{"formula": "spinel Al₂CdS₄", "case": "neutral Cd vacancy, 28-atom supercell", "lab value": "undoped Al2CdS4 (I-4): band gap = 3.94 eV (single crystal, 85 K, transmittance and reflectance)", "xc": "PBE", "remark": "doubtful: the moment doesn't fit the electron count, so bands are partly filled on this k-mesh", "theoretical largest E_g near the Fermi energy [eV]": 2.436, "theoretical HOMO-LUMO energy gap ΔE_HL [eV]": 0.000}
{"formula": "ScTaB4", "sg": "Pmmm", "case": "neutral B vacancy (site 2 of 2), 24-atom cell", "xc": "PBEsol", "mean outward displacement of first-shell atoms from the defect site [angstrom]": 0.046, "largest displacement of a host atom [angstrom]": 0.071}
{"formula": "ilmenite TiNiO₃", "lab value": "volume = 10.08 Å³/atom (diffraction)", "xc": "PET-OMat-S (machine-learned potential)", "V/N [Å³ per atom]": 10.4}
{"formula": "Zr₂CaSrO₆", "sg": "I4̄2m", "xc": "r²SCAN+rVV10", "theoretical E_gap [eV]": 4.26}
{"formula": "In₃PAsSb (010) surface", "sg": "Imm2", "case": "10.9 Å thick film", "xc": "PBEsol", "nearest-neighbor distance averaged over all atoms [angstrom]": 2.619, "film thickness measured between the outermost atomic centers [angstrom]": 9.602, "shortest nearest-neighbor distance [angstrom]": 2.518}
{"formula": "AlB3N2P2", "sg": "Cm", "case": "sheet, 1 layer", "xc": "PBE+D3(BJ)", "nearest-neighbor distance averaged over all atoms [angstrom]": 1.615, "geometric thickness (center to center of the outermost atoms) [angstrom]": 3.396, "a [angstrom]": 3.050, "unit cell dimension b [angstrom]": 5.226}
{"formula": "BiSbI6", "sg": "P312", "xc": "MACE-MPA-0+D3(BJ) (machine-learned potential)", "arithmetic mean of the Voigt and Reuss shear moduli [GPa]": 5.35, "E_VRH [GPa]": 13.03, "C11 [GPa]": 19.94, "C12 [GPa]": 4.58, "C13 [GPa]": 2.08, "C33 [GPa]": 13.42}
{"formula": "Cu", "case": "Zn on a lattice site, 1 in every 27 substituted", "xc": "PBEsol", "a [angstrom]": 3.565, "average bond length at the dopant site (12 nearest neighbors) [angstrom]": 2.531, "per-atom volume change ΔV/V_0 [%]": 0.559}
{"formula": "Ga₂In₃P₃As₂", "sg": "R3m", "xc": "MACE-MPA-0 (machine-learned potential)", "B_0 [GPa]": 62}
{"formula": "Heusler LiPd2Ge", "sg": "Fm-3m", "xc": "PBE", "mean density of states in a window of roughly ±0.2 eV centred on E_F [states/eV per atom]": 0.431, "mean Fermi speed [10⁵ m/s]": 7.397}
{"formula": "Hf₂CN (010) surface", "sg": "Pmmn", "case": "6.9 Å thick film", "xc": "PBEsol", "theoretical E_gap [eV]": 0.00}
{"formula": "cubic TiSrO₃", "sg": "Pm3̄m", "case": "Ta at the Ti position, 1 in every 7 substituted", "xc": "PBEsol", "remark": "doubtful", "net μ_spin per cell [μB]": 0.302, "highest spin magnetic moment among all atomic sites [μB]": 0.032}